First-principles data

Ga4PSb3 (Cmmm) / HSE / density of states within about 0.2 eV of the Fermi level 0.429 states/eV per atom
VMoS4 (Pm) / HISS+SOC / density of states within about 0.2 eV of the Fermi level 0.219 states/eV per atom
C6PbSi5 (Pmm2) / GGA-PBEsol / volume 11.4 Å³/atom
L12 Ni3Pt (Pm-3m), +1% biaxial strain in the (110) plane / HSE (remark: doubtful: the cells may be in different spin or electronic states, so their differences needn't come from the stated change) / density of states within about 0.2 eV of the Fermi level 0.338 states/eV per atom / spin polarisation near the Fermi level -59.46 % / largest spin moment on one atom 1.208 μB / energy relative to the unstrained cell -64.38 meV/atom / mean in-plane stress, positive in tension 5.407 GPa
BaSe2Te (Cc) / EV93 / calculated smallest direct gap 1.959 eV
tungsten(VI) oxide (P-42_1m), -2.25% biaxial strain in the (100) plane / vdW-DF-C09 (remark: doubtful: the cells may differ in a second way, such as a distortion that only some of them made, so their differences needn't come from the stated change) / energy relative to the unstrained cell -5.545 meV/atom
Hg2PbS4Zn (I-42m) / r²SCAN / hole mass (harmonic mean over directions) 0.715 m_e / highest zone-centre vibration of the computed cell 297.9 cm⁻¹ / energy of mixing from PbHg3S4 and PbZn3S4 in the I-42m structure -12.73 meV/atom
BCIn2Ir2Ni4 (I4/mmm) / r²SCAN / lowest optical phonon at the zone centre (negative if imaginary) 54.67 cm⁻¹
In5GaN6 (P3m1) / GGA-PBEsol (remark: without LO-TO splitting) / highest zone-center phonon frequency 645 cm-1
TiTe2 (Fdd2) / r²SCAN / volume 30.1 Å³/atom; vs experiment: TiTe2 (P-3m1): volume = 26.76 Å³/atom (diffraction)
BeCdSeTe (Pmm2), +1.5% biaxial strain in the (100) plane, other dimensions held / HSE (remark: without LO-TO splitting) / highest zone-center phonon frequency 456 cm-1
Au2CuIn2Sb (P-4m2) / HSE / lowest optical phonon at the zone centre (negative if imaginary) 33.00 cm⁻¹